Compound	Space group	Case	Functional	Remark	Result	experiment
InGa2AlO6	R3	-	revPBE+D3(BJ)	doubtful	directional harmonic mean hole mass ⟨1/mh*⟩⁻¹ 1.568 mₑ	-
HfSi5N8	I-4	-	GFN1-xTB (tight binding)	-	wavenumber of the lowest-lying optical phonon at the Brillouin zone centre (negative if imaginary) 102.0 cm^-1	-
vanadium tantalum oxide VTaO4	I4_1md	-	PET-OMat-S (machine-learned potential)	-	cell volume per atom 12 Å³ per atom	-
B1 ZrC	-	-	r2SCAN+rVV10	-	cell volume per atom 13 Å³ per atom	volume 12.98 Å³/atom (298 K, diffraction)
Ge3Si3N8	C2	-2.4% equibiaxial strain in (010)	GGA-PBE	-	calculated smallest direct gap 3.018 eV	-
lithium niobium osmium oxide Li2NbOsO6	R3	-1.6% equibiaxial strain in (0001)	SevenNet-0 (machine-learned potential)	-	cell volume per atom 11 Å³ per atom	-
magnesium zinc oxide Mg3Zn2O5	R-3m	uniaxially strained by +1.5% along [0001]	MACE-MPA-0+D3(BJ) (machine-learned potential)	-	cell volume per atom 10 Å³ per atom	-
fcc La	-	-	r2SCAN+rVV10	-	cell volume per atom 36 Å³ per atom	volume 37.30 Å³/atom (diffraction)
Ga6PAs5	P3m1	-	PBE0	-	calculated band-gap energy 2.2 eV	-
Al3BiAs2O12	C2	-	GGA-PBE	-	cell volume per atom 15 Å³ per atom	-
In2Ge2O7	Fd-3m	under 1.5 GPa pressure	PBE0@PBE	-	calculated smallest direct gap 3.854 eV	In2Ge2O7 (C2/m) at ambient pressure: band gap 4.43 eV
ZrVS3Se	P3m1	-	PBE+D3(BJ)	-	net spin moment 0.2 μB/atom	-